First-principles data

tetragonal Fe3Co3Ni (I4mm, no. 107) / PBEsol / lattice constant a 2.801 Å / lattice constant c 19.39 Å / density 8.798 g/cm³ / mean distance to the nearest neighbour 2.387 Å / mean distance from Ni to its 14 nearest neighbours 2.578 Å
LiNbO3-type MgTiO3 (R3c), Er substituting for Mg, 1 in 8 / PBEsol / lattice constant a 5.124 Å / lattice constant c 13.67 Å / mean distance from the doped site to its 6 nearest neighbours 2.260 Å / change in volume per atom 1.994 %
orthorhombic Ca2Rh4InGa3 (C222, no. 21), La on the Ca site (La_Ca), 1 in 6 / r2SCAN / lattice constant a 6.106 Å / lattice constant b 6.104 Å / lattice constant c 10.17 Å / mean distance from the doped site to its 17 nearest neighbours 3.343 Å / change in volume per atom 0.574 %
PdCuF6 (R-3), Ni substituting for Cu, 1 in 4 / r2SCAN / lattice constant a 4.932 Å / lattice constant c 13.54 Å / mean distance from the doped site to its 6 nearest neighbours 1.964 Å / change in volume per atom -0.863 %
orthorhombic Sr2Ag3Zn4Sn (C222, no. 21) / r2SCAN / lattice constant a 6.288 Å / lattice constant b 6.311 Å / lattice constant c 11.15 Å
cubic NiCuTe (F-43m, no. 216) / PBEsol / lattice constant a 5.785 Å / density 8.570 g/cm³ / mean distance to the nearest neighbour 2.505 Å / shortest distance between two atoms 2.505 Å
TiMo6Co (C2/m) / r2SCAN / lattice constant a 9.829 Å / lattice constant b 3.135 Å / lattice constant c 8.811 Å
rhombohedral Mn5Al8 / r2SCAN / lattice constant a 12.82 Å / lattice constant c 7.845 Å [lab value: a = 12.63, c = 7.933 Å (powder diffraction)]
Ta2NbN3 (P63/mmc) / r2SCAN / lattice constant a 2.911 Å / lattice constant c 17.62 Å
tetragonal Ba3Hf2O7 (I4/mmm, no. 139), Y on the Ba site (Y_Ba) (9-fold site), 1 in 6 / r2SCAN / lattice constant a 4.148 Å / lattice constant c 21.54 Å / change in volume per atom -1.729 %
tetragonal ordered Mg2In2.5Ga0.5 (P4/mmm, no. 123), Cd on the Ga site (Cd_Ga), 1 in 4 / r2SCAN (remark: doubtful: the k-mesh, or the interpolation on it, may be too coarse) / lattice constant a 3.240 Å / lattice constant c 21.61 Å / mean distance from the doped site to its 12 nearest neighbours 3.206 Å / change in volume per atom 0.473 %
Cr3Si (Pm-3n), Cu substituting for Cr, 1 in 24 / r2SCAN / lattice constant a 4.486 Å / mean distance from the doped site to its 14 nearest neighbours 2.620 Å / change in volume per atom 0.409 %
orthorhombic BaScAuS3 (Cmcm, no. 63) / r2SCAN / lattice constant a 3.989 Å / lattice constant b 13.65 Å / lattice constant c 10.09 Å
orthorhombic CuAsSe2 (Pna21, no. 33) / r2SCAN / lattice constant a 7.554 Å / lattice constant b 8.050 Å / lattice constant c 6.253 Å / density 5.178 g/cm³ / mean distance to the nearest neighbour 2.373 Å / shortest distance between two atoms 2.364 Å
orthorhombic PbN3Br (Pnma, no. 62), C on the N site (C_N) (site 3 of 3), 1 in 24 / r2SCAN / lattice constant a 7.987 Å / lattice constant b 4.261 Å / lattice constant c 11.22 Å / mean distance from the doped site to its nearest neighbour 1.214 Å / change in volume per atom 0.035 %
orthorhombic ScTaO4 (Pmn21, no. 31), P on the O site (P_O) (site 2 of 4), 1 in 16 / r2SCAN / lattice constant a 3.906 Å / lattice constant b 6.186 Å / lattice constant c 9.380 Å / mean distance from the doped site to its 2 nearest neighbours 2.520 Å
orthorhombic Rb2Co2NiS4 (Fmmm, no. 69), Pd on the Ni site (Pd_Ni), 1 in 4 / HSE06 / lattice constant a 5.878 Å / lattice constant b 10.04 Å / lattice constant c 14.16 Å / mean distance from the doped site to its 4 nearest neighbours 2.330 Å / change in volume per atom 1.047 %
hexagonal Co6BGe2 (P-62m, no. 189), Si on the Ge site (Si_Ge), 1 in 6 / r2SCAN / lattice constant a 6.305 Å / lattice constant c 2.755 Å / mean distance from the doped site to its 11 nearest neighbours 2.442 Å / change in volume per atom -0.990 %
In8Te3Se4S (Pm), As substituting for Te (site 1 of 3), 1 in 6 / r²SCAN+D3(BJ) / lattice constant a 7.123 Å / lattice constant b 4.133 Å / lattice constant c 16.88 Å / mean distance from the doped site to its 3 nearest neighbours 2.594 Å / change in volume per atom -2.104 %
Mg3Al2Se6 (R3), Zn substituting for Mg, 1 in 9 / r2SCAN / lattice constant a 7.118 Å / lattice constant c 19.65 Å / mean distance from the doped site to its 4 nearest neighbours 2.472 Å / change in volume per atom -1.085 %
monoclinic ZrGe2O6 (C2/c, no. 15), Sc on the Zr site (Sc_Zr), 1 in 4 / r2SCAN (remark: doubtful: the cell may not be fully relaxed) / lattice constant a 10.28 Å / lattice constant b 9.305 Å / lattice constant c 5.656 Å / mean distance from the doped site to its 6 nearest neighbours 2.107 Å / change in volume per atom -0.211 %
orthorhombic Ta2O5 (Cmmm, no. 65), Mo on the Ta site (Mo_Ta), 8.33% Mo / r2SCAN / lattice constant a 3.850 Å / lattice constant b 12.99 Å / lattice constant c 3.855 Å / mean distance from the doped site to its 6 nearest neighbours 1.973 Å / change in volume per atom -0.063 %
hexagonal Zr4C3Si (P63/mmc, no. 194) / r2SCAN / lattice constant a 3.347 Å / lattice constant c 24.20 Å
monoclinic ZnInPS (Cm, no. 8) / HSE06 / lattice constant a 4.042 Å / lattice constant c 19.58 Å / density 4.374 g/cm³ / mean distance to the nearest neighbour 2.414 Å / mean distance from Zn to its 4 nearest neighbours 2.432 Å